| Formula | Space group | System | Method | Remark | Result | experiment |
|---|---|---|---|---|---|---|
| TbCrC4 | Pbam | - | PBE | - | unit-cell parameter a 7.468 Å; cell length b 9.973 Å; length of lattice vector c 3.067 Å | - |
| aluminum tantalate | P-4m2 | 6 GPa | GLLB-SC | - | calculated direct band gap 5.382 eV | - |
| BaAl2PbO6 | R32 | 12 GPa | PBE | - | change in cell volume -6.882 % | - |
| D03 Fe3Ga | - | - | PBE | - | net magnetic moment μ 1.48 μ_B/atom | - |
| Fe2PtNi5 | Pmmm | - | PBE | - | unit-cell parameter a 3.622 Å; cell length b 3.622 Å; length of lattice vector c 7.198 Å; ρ_calc 10.55 g/cc; average nearest-neighbor distance ⟨dNN⟩ 2.516 Å; shortest Ni–X distance (X in the first shell) 2.498 Å | - |
| Re2S3Se | P3m1 | on the lattice of W2S3Se | PBE | - | net magnetic moment μ 0.03 μ_B/atom | - |
| SnGe3Te4 | C2/m | - | AM05 | - | volume 27.2 A^3/atom | - |
| VMoP2 | P-6m2 | - | MACE-MPA-0 (machine-learned potential) | - | softest optical mode frequency at q = 0 (negative if unstable) 80.90 1/cm | - |
| ZnSCl | P21/m | - | PET-OMat-S+D3(BJ) (machine-learned potential) | - | volume 18.8 A^3/atom | - |
| W2SSe2Te | Cm | - | optB88-vdW | - | hole eff. mass (directional harmonic avg.) 0.934 mₑ | - |
| TiNbRu4IrAl3 | Amm2 | ε_biax = -1.5% in the (100) plane | PBEsol | doubtful | density of electronic states g(E) within roughly 0.2 eV on either side of the Fermi level 0.397 states/eV per atom | - |
| TlCoVO4 | Cm | - | PBE+U | - | heat of formation -1.68 eV per atom | - |
| cubic germanium telluride | Fm-3m | - | rev-vdW-DF2 | - | calculated bandgap 0.48 eV | GeTe (R3m): optical gap 0.5 eV |
| InAlAsP | Pmm2 | - | PET-OMat-S (machine-learned potential) | - | heat of formation -0.37 eV per atom | - |
| In5SbAs4 | I-4m2 | - | PET-OMat-S (machine-learned potential) | - | G_Hill 23.50 GPa; modulus of elasticity (Hill average) 60.17 GPa; single-crystal elastic constant C11 80.84 GPa; single-crystal elastic constant C12 20.48 GPa; single-crystal elastic constant C13 35.59 GPa; single-crystal elastic constant C33 65.60 GPa | - |
| tetragonal hafnium oxide | - | - | r²SCAN | - | volume 11.1 A^3/atom | HfO2 (P21/c): volume 11.53 Å³/atom (diffraction) |
| SnPtS2Se2 | P3m1 | uniaxial [1-100] strain of +1.2% | r2SCAN+D3(BJ) | - | E(ε) − E(0) 1.297 meV/atom; applied uniaxial stress (σ > 0 for tension) 1.563 GPa | - |
| lautite (CuAsS) | - | ε_biax = +2.25% in the (001) plane | MACE-MPA-0 (machine-learned potential) | - | E(ε) − E(0) 3.683 meV/atom; ⟨σ∥⟩ (tension positive) 1.292 GPa | - |
| D03 triiron aluminide | - | 10 GPa | r²SCAN | doubtful; without LO-TO splitting | highest Γ-point phonon frequency 386 1/cm | - |
| Hf5NbC2N4 | P-3m1 | - | MACE-MPA-0 (machine-learned potential) | without LO-TO splitting | highest Γ-point phonon frequency 571 1/cm | - |
| CuZr | Cm | ε_biax = -1% in the (100) plane | EAM (force field) | doubtful: it relaxed to a cell whose proportions differ from the given one's by over 8% | E(ε) − E(0) 1.672 meV/atom; ⟨σ∥⟩ (tension positive) -1.444 GPa | - |
| Sc3GaO6 | R3 | - | PBE | - | volume 11.4 A^3/atom | - |
| PbAs2Nb2O9 | I4/mmm | - | MACE-MPA-0 (machine-learned potential) | - | heat of formation -1.90 eV per atom | - |
| LaGaAs | I-4m2 | ε_biax = -2% in the (100) plane | PBEsol | - | volume 22.6 A^3/atom | - |